Crystal; Symmetry; System; Functional; Calculated band gap [eV]; measured
Mo2 O11 Ta2; R-3m, rhombohedral; uniaxial [11-20] strain of +2.25%, laterally clamped; LDA; 2.37; -
Ba2 Ca1 O9 Ti3; P4/mmm, tetragonal; +1.5% (001) biaxial strain; PBE; 1.71; -
C11b MoSi2; -; ε_[110] = -0.8%, uniaxial; PBEsol+SOC; 0.00; -
TiTa2Co9; P4/mmm; at 10 GPa; WC; 0.00; -
C2 Si1 Ti1; P3m1, trigonal; -; LDA; 1.01; -
ordered In0.25Al0.75N; P3m1, trigonal; at p = 6 GPa; HSE06; 2.63; -
antifluorite Li2O; -; -; HSE06@PBE; 6.60; band gap = 8.0 eV (single crystal)
Pd3 Si3 Ta1 Ti2; Amm2, orthorhombic; -; PBE; 0.00; -
SrTiO3; Amm2; +1.5% uniaxial strain along [001]; GW (G0W0 from LDA); 3.83; unstrained SrTiO3 (cubic perovskite, Pm-3m): band gap = 3.2 eV
hexagonal GaP; -; ε_[11-20] = -1.2%, uniaxial; rVV10; 1.21; GaP (P63mc): band gap = 2.19 eV (nanostructure, film, 10 K, photoluminescence excitation)
hexagonal Na3Sb; -; -; GW (G0W0 from PBEsol); 0.99; band gap = 1.1 eV (hexagonal, n-type photocathode)
tetragonal NaNbO3; P4/mbm, tetragonal; -; GW (G0W0 from PBE); 2.76; NaNbO3 (Pbcm): band gap = 3.48 eV
Ba4 O12 Sn1 Zr3; P4/mmm, tetragonal; -2% (001) biaxial strain; PBE0@PBE; 5.38; -
Ge2Si; P3m1; +1.5% biaxial strain in the (0001) plane; GW (G0W0 from PBE); 0.58; -
C1 Ca1 Ge1 S1; Pmm2, orthorhombic; -; HSE06+D3(BJ); 1.04; -
double perovskite Ba2MgWO6; Fm-3m; -1.6% biaxial strain in the (001) plane; PBE; 2.84; -
NiAs-type CrTe; -; +2.4% (11-20) biaxial strain; PBE; 0.00; unstrained CrTe (B8_1 (NiAs type), P63/mmc): band gap = 0 eV (metallic, no gap)
rhombohedral BaTiO3; R3m; -; r2SCAN; 2.70; BaTiO3 (perovskite, P4mm): band gap = 3.3 eV (approximate)
Al1 Lu2 O6 Sc1; R3, rhombohedral; -; HSE06; 6.45; -
NiSbTe4; P2/m; +0.8% uniaxial strain along [100]; LDA; 0.00; -
LiCuBr2; P-4m2; -1.5% biaxial strain in the (001) plane; r²SCAN+D3(BJ); 2.24; -
Ga4AlAs5; Imm2; -; HSE06@PBE; 1.40; Al0.2Ga0.8As (alloy, F-43m): band gap = 1.76 eV (film, low temperature, -400 mV bias, photocurrent onset)
wurtzite GaN; P63mc; +2.4% biaxial strain in the (11-20) plane; PBE; 1.30; unstrained GaN (hexagonal, P63mc): band gap = 3.4 eV
Hf1 S3 Se1 Sn1; P3m1, trigonal; uniaxial [1-100] strain of +2.4%, laterally clamped; rev-vdW-DF2; 0.50; -